Benchmark for Na5Au10Ga16 (P63/m)

Volume: calculated: r2SCAN meta-GGA 18.47 Å³/atom | expt.: 18.51 Å³/atom (293 K, diffraction)